Computed values

formula, space group, system, theory, remark, volume [Å³/atom], experimental value
PbSi2CGe2, P3m1, +2% equibiaxial strain in (11-20), mBEEF, -, 20.8, -
HgZn3S2Te2, P3m1, -, DFT (LDA), -, 24.2, -
SrCaLa2Pt, P4/mmm, -, MACE-MPA-0 (machine-learned potential), -, 39.3, -
H, I4/mmm, under an applied pressure of 3 GPa, rVV10, doubtful: two programs disagree under rVV10, 6.8, -
TeO2, Fdd2, uniaxial [010] strain of +1%, SOGGA, doubtful: it relaxed to a cell whose proportions differ from the given one's by over 8%, 15.2, unstrained TeO2 (P41212): volume 14.70 Å³/atom (diffraction)
BaHgPH, P4/nmm, -, PET-MAD-S 1.6 (machine-learned potential), -, 22.1, -
Zn2SiO4, I-42d, at 9 GPa, DFT-r2SCAN, -, 10.7, Zn2SiO4 (R-3) at ambient pressure: volume 12.42 Å³/atom (diffraction)
V2MoAl, Ama2, -, PET-MAD-S 1.6 (machine-learned potential), -, 14.2, -
In2B3As4Sb, Cm, -, DFT-PBEsol, -, 19.2, -
NaCd2GaSe3S, Cm, -, DFT-r2SCAN, -, 26.8, -
FrRbK2OI2, I4mm, -, r2SCAN+D3(BJ), -, 38.6, -
V5Pd, Cmmm, -, DFT-PBEsol, -, 13.2, -
Pt4Rh6LiAu, I4/mmm, -, DFT-PBEsol, -, 14.2, -
LaHgHfBi3, P2_1/m, -, DFT-HSE06, -, 29.1, -
Al4As3Sb, Pmm2, under an applied pressure of 6 GPa, DFT-PBEsol, -, 22.6, -
NbGeAs, I4mm, -, TM, -, 16.0, -
Mg2ScAl3O8, R-3m, -, DFT-PBEsol, -, 10.1, -
Nb2W3C2N3, P-6m2, -, MACE-MPA-0 (machine-learned potential), -, 10.4, -
FrNa2AsTe4, I-42m, -, DFT (LDA), -, 36.9, -
PbCd2SeTe2, Cm, uniaxial [010] strain of -1.5%, DFT-r2SCAN, -, 36.2, -
LaLuNb2O8, Cm, -, DFT-r2SCAN, -, 13.4, -
RhIn2, Fm-3m, -, BEEF-vdW, -, 22.3, -
RuRhGa2, P4/mmm, -, vdW-DF3-opt1, -, 13.5, -
Pd4InGaAl4, C2/m, uniaxial [001] strain of -2%, DFT-PBEsol, -, 16.4, -
AlNbO4, I4_1md, -, DFT-HSE06, -, 10.2, -
α-WC, -, -, rev-vdW-DF2, -, 10.4, "volume 10.38 Å³/atom (300 K, diffraction)"
MgBi2ZrO6, R-3, -, DFT-PBEsol, -, 13.6, -
Na2Ca2PAs, P4mm, -, PET-OMat-S (machine-learned potential), -, 29.5, -
HfPd, Pmma, -, DFT-PBEsol, -, 17.6, -
MgZr2Al, P4/mmm, -, rVV10, -, 20.6, -
Zn2Si, Immm, -, PET-OMat-S (machine-learned potential), -, 15.8, -
Rb2AcBiS4, P2/m, under an applied pressure of 4 GPa, r2SCAN+rVV10+SOC, -, 28.1, -